Computed values

We ran GGA-PBEsol on VTiSi<sub>2</sub> (space group Immm) (uniaxial [001] strain of +2%) and found that its a is 3.384 angstrom, its cell length b is 4.183 angstrom, its lattice parameter c is 7.586 angstrom, its density is 4.793 g/cm^3, its average distance from each atom to its closest neighbor is 2.534 angstrom and its min. Ti–1NN distance is 2.557 angstrom.

We ran GGA-PBE on Ga<sub>2</sub>InAs<sub>3</sub> (space group Imm2) (uniaxial [001] strain of +3%) and found that its a is 4.122 angstrom, its cell length b is 12.38 angstrom, its lattice parameter c is 6.080 angstrom, its density is 5.127 g/cm^3, its average distance from each atom to its closest neighbor is 2.526 angstrom and its min. In–1NN distance is 2.658 angstrom.

When Ga<sub>2</sub>BAs<sub>3</sub> (space group P3m1) (pressurized to 1.5 GPa) is calculated with r²SCAN, the a is 3.788 angstrom, the lattice parameter c is 9.370 angstrom, the density is 5.349 g/cm^3, the average distance from each atom to its closest neighbor is 2.252 angstrom, the min. As–1NN distance is 2.062 angstrom and the distance from As to its farthest first-shell neighbor is 2.431 angstrom.

Measurements on CrO3 (Ama2) find a = 5.743, b = 8.557, c = 4.789 Å (diffraction, on the paper's own axes) and a density of 2.74 g/cm³. We ran PBE+D3(BJ) on CrO<sub>3</sub> (space group Ama2) and found that its a is 5.749 angstrom, its cell length b is 8.479 angstrom, its lattice parameter c is 4.782 angstrom, its density is 2.850 g/cm^3, its average distance from each atom to its closest neighbor is 1.626 angstrom and its min. Cr–1NN distance is 1.581 angstrom.

We ran GGA-PBE on ordered Mg<sub>0.5</sub>Cd<sub>0.5</sub>SnSe<sub>2</sub> (space group Cmmm) and found that its a is 8.293 angstrom, its cell length b is 11.72 angstrom, its lattice parameter c is 4.145 angstrom, its density is 5.690 g/cm^3, its average distance from each atom to its closest neighbor is 2.897 angstrom and its min. Mg–1NN distance is 2.856 angstrom.

We ran GGA-PBEsol on ordered Sn<sub>0.5</sub>Si<sub>0.5</sub>O<sub>2</sub> (space group Cmmm) and found that its a is 6.275 angstrom, its cell length b is 6.437 angstrom, its lattice parameter c is 2.956 angstrom, its density is 5.862 g/cm^3, its average distance from each atom to its closest neighbor is 1.839 angstrom and its min. Sn–1NN distance is 2.020 angstrom.

In experiments on Bi2Se3 (R-3m) at ambient pressure, the density is 7.51 g/cm³ (298 K). In experiments on Bi2Se3 (rhombohedral, R-3m) at ambient pressure, a = 4.14, c = 28.701 Å (300 K, hexagonal setting, powder XRD). We ran PBE+D3(BJ) on paraguanajuatite (Bi<sub>2</sub>Se<sub>3</sub>) (pressurized to 3 GPa) and found that its a is 4.078 angstrom, its lattice parameter c is 27.55 angstrom, its density is 8.224 g/cm^3, its average distance from each atom to its closest neighbor is 2.874 angstrom, its min. Se–1NN distance is 2.837 angstrom and its distance from Se to its farthest first-shell neighbor is 3.023 angstrom.

When Sc<sub>2</sub>Ge<sub>2</sub>Te<sub>5</sub> (space group P-3m1) ((0001)-plane biaxial strain: +1.5%) is calculated with rev-vdW-DF2, the a is 4.232 angstrom, the lattice parameter c is 16.88 angstrom, the density is 5.539 g/cm^3, the average distance from each atom to its closest neighbor is 2.931 angstrom, the min. Te–1NN distance is 2.855 angstrom and the distance from Te to its farthest first-shell neighbor is 3.081 angstrom.

When MoVTaSi<sub>6</sub> (space group P2) ((001)-plane biaxial strain: +2.4%) is calculated with GGA-PBE, the a is 4.789 angstrom, the cell length b is 6.652 angstrom, the lattice parameter c is 4.678 angstrom, the density is 6.408 g/cm^3, the average distance from each atom to its closest neighbor is 2.575 angstrom and the min. Si–1NN distance is 2.553 angstrom.

When SnIn<sub>3</sub>Ag<sub>3</sub>Sb (space group Pm) ((010)-plane biaxial strain: -2.4%) is calculated with r²SCAN, the a is 5.530 angstrom, the cell length b is 4.698 angstrom, the lattice parameter c is 7.261 angstrom, the density is 7.998 g/cm^3, the average distance from each atom to its closest neighbor is 2.808 angstrom and the min. Sb–1NN distance is 2.774 angstrom.

When Ti<sub>3</sub>NbO<sub>8</sub> (space group Pmm2) is calculated with r²SCAN, the a is 3.858 angstrom, the cell length b is 6.074 angstrom, the lattice parameter c is 8.949 angstrom, the density is 2.886 g/cm^3, the average distance from each atom to its closest neighbor is 1.873 angstrom and the min. Ti–1NN distance is 1.794 angstrom.

We ran GGA-PBE on La<sub>4</sub>S<sub>5</sub>O (space group Cm) ((001)-plane biaxial strain: -1.2%) and found that its a is 16.91 angstrom, its cell length b is 4.237 angstrom, its lattice parameter c is 7.891 angstrom, its density is 4.757 g/cm^3, its average distance from each atom to its closest neighbor is 2.686 angstrom and its min. S–1NN distance is 2.788 angstrom.